{"formula": "cubic MgSc2O4", "sg": "Fd-3m", "xc": "HSE06 hybrid DFT", "calculated E_g [eV]": 5.75}
{"formula": "Ba5Bi6O18", "sg": "P321", "xc": "r²SCAN, from the optical spectrum", "Drude plasma frequency [eV]": 3.61}
{"formula": "trigonal Ti2SeS3", "sg": "P-3m1", "xc": "r²SCAN with spin-orbit coupling", "signed inversion gap at the r2SCAN level (positive if normal, negative if inverted) [eV]": -0.10}
{"formula": "rhombohedral TlCuO2", "sg": "R-3m", "xc": "r²SCAN+U", "calculated E_g [eV]": 0.00}
{"formula": "triclinic CuTeCl5", "sg": "P-1", "xc": "r²SCAN+U+rVV10", "elastic shear modulus [GPa]": 9, "Young modulus [GPa]": 23}
{"formula": "tetragonal BePt2S3", "sg": "I-4m2", "case": "carriers: both", "xc": "HSE06 with spin-orbit coupling where it matters, over all directions", "conduction-band effective mass [mₑ]": 0.45}
{"formula": "La3Bi2Te", "sg": "Immm", "xc": "r2SCAN meta-GGA", "heat of formation [eV per atom]": -1.51}
{"formula": "orthorhombic GeS (germanium monosulfide)", "sg": "Cmc21", "xc": "r2SCAN meta-GGA", "ion-clamped dielectric constant (r²SCAN)": 6.55, "lab value": "GeS (Pnma): electronic permittivity = 14.8 (along c)"}
{"formula": "tetragonal WO3 (tungsten trioxide)", "sg": "I-42d", "case": "(114) face", "xc": "r²SCAN+U", "γ_surf [J m⁻²]": 0.71}
{"formula": "cubic TiOS", "sg": "P213", "case": "carriers: holes", "xc": "a thermal average over PBEsol's bands (fitted to HSE06's, with spin-orbit coupling)", "conductivity effective mass of holes from the HSE06 band structure [mₑ]": 1.073}
{"formula": "Ba3SrO4", "sg": "Pm-3m", "xc": "HSE06 hybrid DFT", "magnetic moment per atom [μB/atom]": 0.00}
{"formula": "rhombohedral InAl4Bi2Sb3", "sg": "R3m", "xc": "HSE06+D3", "heat of formation [eV per atom]": -0.06}
{"formula": "pyrochlore lanthanum dititanate", "xc": "r2SCAN meta-GGA", "calculated direct band gap [eV]": 3.27, "lab value": "La2Ti2O7 (monoclinic perovskite, P21): band gap = 3.8 eV"}
{"formula": "monoclinic Cs4BiSb3", "sg": "P21", "xc": "r2SCAN meta-GGA", "heat of formation [eV per atom]": -0.60}
{"formula": "tetragonal thallium indium ditelluride", "sg": "I4/mcm", "case": "temperature: 300", "xc": "derived from AMSET without the carriers' screening of phonons (r²SCAN's bands fitted to HSE06's, with spin-orbit coupling), and from the phonons' Boltzmann equation (r²SCAN+rVV10)", "figure of merit zT at 600 K and optimal electron doping, with κ_l scaled from its 300 K value": 1.73}
{"formula": "cubic Sc2RuSn", "sg": "F-43m", "xc": "r2SCAN meta-GGA", "calculated E_g [eV]": 0.26}